First-principles data

Calculations on the (112) surface of InVO4 in Cmcm with r²SCAN yield an E_surf of 0.81 J/m2.
With r²SCAN+rVV10, we obtain for the (0001) surface of Li2CeP2 in P-3m1 an E_surf of 0.49 J/m2.
With Boltzmann equation in r²SCAN, we obtain for pyrochlore Er2Sn2O7 a proportion of κL due to wave-like phonon tunnelling at 300 K (Boltzmann equation, r2SCAN) of 17.00 %, a κL anisotropy (max/min) at 300 K from the r²SCAN phonon BTE of 1.00, a κ_lat along the lowest-conductivity axis (T = 300 K, BTE, r²SCAN) of 3.13 W m-1 K-1, a mean fractional phonon linewidth ⟨Γ/ω⟩ at T = 300 K from r²SCAN of 4.2 % and a r2SCAN direction-averaged lattice thermal conductivity κL at 300 K of 3.13 W m-1 K-1.
Calculations on orthorhombic LaAg10Zn2 in Fmmm with r²SCAN yield a 300 K resistivity of 8-nm-wide square nanowires from r2SCAN, corrected for spin-orbit interaction where applicable of 31.2 uOhm cm, an electron momentum relaxation time at 300 K (Drude model) of 11.3 fs, a phonon contribution to the resistivity at 77 K from Ziman's formula with the r2SCAN functional and any spin-orbit coupling (SOC) correction of 4.19 uOhm cm, an unscreened plasma frequency ωp from the r²SCAN functional of 4.67 eV, a temperature coefficient of the phonon-limited resistivity at 300 K (r2SCAN, with any spin-orbit correction) of 0.344 % per K and a maximum-to-minimum directional resistivity ratio from r2SCAN with any spin-orbit coupling correction of 1.70.
Calculations on NiPt3O6 in Pbam with r²SCAN+U yield a crystal density of 11.03 g cm⁻³ and a decomposition energy (negative if stable) of -24 meV/atom.
With r²SCAN, we obtain for the (10-12) surface of Zr2PbN in P63/mmc an E_surf of 1.28 J/m2.
Calculations on the tetragonal MnGaAl2 (101) surface in I4/mmm with r²SCAN yield an E_surf of 1.19 J/m2.
With r²SCAN, we obtain for the (112) surface of MgCdS2 in P-4m2 an ionization potential of 6.51 eV.
With HSE, we obtain for orthorhombic Ba3Nb16O23 in Cmmm a calculated band gap of 0.00 eV.
Calculations on tetragonal Sn4S5 in I4/m with r²SCAN+rVV10 yield a crystal density of 4.84 g cm⁻³, a decomposition energy (negative if stable) of 106 meV/atom, a cohesive energy Ec of 3.64 eV per atom and an electronic DOS g(EF) of 0.38 per eV per atom.
Calculations on Sn3Se4 in R-3m with r²SCAN+rVV10 yield a crystal density of 6.03 g cm⁻³, a decomposition energy (negative if stable) of 39 meV/atom, a cohesive energy Ec of 3.45 eV per atom and an electronic DOS g(EF) of 0.35 per eV per atom.
Calculations on Cd2TeS in P-4m2 with HSE yield a calculated Eg^dir of 1.38 eV.
With r²SCANh, we obtain for monoclinic BaZr5O11 in P21/c a total (electronic + ionic) dielectric constant of 18.8.
Calculations on Heusler Co2FeGe in Fm-3m with Meep, on r²SCAN yield a wire-grid PER at 248 nm of 29.6 dB and a 248 nm transmittance as a wire-grid polarizer of 44 %.
Calculations on the cubic SrNbO3 (110) surface with r²SCAN yield an E_vac − EF of 2.86 eV.
Calculations on ScRuZn2 in Fm-3m with r²SCAN yield a formation energy per atom of -0.27 eV per atom.
Calculations on CdZnTe2 in I-42d with HSE yield an aa component of the lattice thermal conductivity tensor at 300 K (phonon Boltzmann equation, DFT-HSE06) of 6.07 W m-1 K-1, a lattice thermal conductivity along the b axis at 300 K from the Boltzmann transport equation with HSE06 of 6.07 W m-1 K-1, a component of the lattice thermal conductivity tensor along c at 300 K (DFT-HSE06, BTE) of 5.73 W m-1 K-1, a phonon mean free path at 50% cumulative lattice thermal conductivity at 300 K (BTE, HSE06) of 154.9 nm, a HSE06-BTE average κ_lat at 300 K with no isotope scattering of 6.07 W m-1 K-1 and a 4ph share of the total scattering rate of heat-carrying phonons at 300 K (HSE06 phonon BTE) of 17.0 %. As measured, Cd0.5Zn0.5Te (alloy, F-43m) has a thermal conductivity of 2.473 W/(m K) (295 K, photopyroelectric diffusivity and effusivity).
With Boltzmann equation in r²SCAN, we obtain for tetragonal Mg2HgZnSe4 in I-42m a proportion of κL due to wave-like phonon tunnelling at 300 K (Boltzmann equation, r2SCAN) of 4.00 %, a κL anisotropy (max/min) at 300 K from the r²SCAN phonon BTE of 1.20, a κ_lat along the lowest-conductivity axis (T = 300 K, BTE, r²SCAN) of 2.20 W m-1 K-1, a r2SCAN Boltzmann-equation mean phonon linewidth relative to frequency at 300 K of 1.90 % and a r2SCAN direction-averaged lattice thermal conductivity κL at 300 K of 2.49 W m-1 K-1.
With r²SCAN+rVV10, we obtain for the orthorhombic Y6Ir5 (100) surface in Immm an E_surf of 1.67 J/m2.
Calculations on AgAl3As2Te2 in P-4m2 with HSE yield a HSE06 conduction-band complexity factor of 2.4, a HSE06 conduction-band effective mass in the light-mass direction of 0.28 m0, a HSE06 electron effective mass along the heaviest direction of 13.97 m0, a smallest HSE06 direct gap between the first and second conduction bands near the band edge of 0.09 eV, an assured Fermi surface complexity factor for electrons from HSE06 of 2.4 and an assured DOS mass md* for electrons from HSE06 of 0.75 m0.
Calculations on monoclinic Mg4ZnO5 in C2/m with HSE yield a calculated Eg^dir of 5.76 eV.
Calculations on HfZrFe4 in F-43m with r²SCAN, quasi-harmonic to first order yield a r2SCAN-calculated average linear thermal expansivity at T = 300 K of 7.93 ppm/K, a r2SCAN average linear TEC in the range 300–1000 K of 8.4 ppm/K, a mode-averaged Grüneisen parameter at 300 K calculated with the r²SCAN functional of 1.29 and an isochoric temperature derivative of pressure at 300 K from r2SCAN of 3.40 MPa/K.
With DD-r²SCANH with spin-orbit coupling, we obtain for wurtzite MgTe a difference between the lowest direct and fundamental band gaps (E_dir − Eg) in DD-r2SCANH of 0.00 eV.
With r²SCAN+rVV10, we obtain for rhombohedral Bi3ScO6 in R-3 a modulus of rigidity of 35 GPa and a Young's modulus E of 93 GPa.
With r²SCAN, we obtain for rhombohedral Y5Zr3N8 in R-3m a net magnetization of 0.00 μ_B/atom.
With r²SCAN, we obtain for tetragonal Y2Zr3Si4 in P41212 a spectral width of the hyperbolic region of 0.00 eV, a chroma of 2, a CIE 1976 lightness (L*) of 73, a color coordinate a* of 0.00, a colour coordinate b* of 2 and a lowest plasma energy ħω_p over all polarisations of 1.51 eV.
Calculations on orthorhombic Sr2CuGa in Amm2 with r²SCAN yield a volume per atom of 29.7 Å3/atom.
Calculations on orthorhombic Ag3PTe2S2 in Pmn21 with r²SCAN yield a modulus of rigidity of 11 GPa and a Young's modulus E of 30 GPa.
With DD-r²SCANH with spin-orbit coupling, we obtain for tetragonal SrHfO3 in I4/mcm a calculated band gap of 6.74 eV. In the lab, SrHfO3 (cubic perovskite, Pm-3m) shows a band gap of 6.1 eV.
Calculations on rock-salt ScS (compare: structure) with RPBE against the same structure relaxed again yield an E − E_ref (RPBE, ref: lower-energy structure in the trial report) of 19 meV/atom.
With r²SCAN, we obtain for rhombohedral CdAlBiTe in R3m a r2SCAN-BTE phonon thermal conductivity at 300 K, maximised over all directions of 7.02 W m-1 K-1.
With HSEsol, we obtain for CsDyCdTe3 in Cmcm a formation energy per atom of -1.27 eV per atom.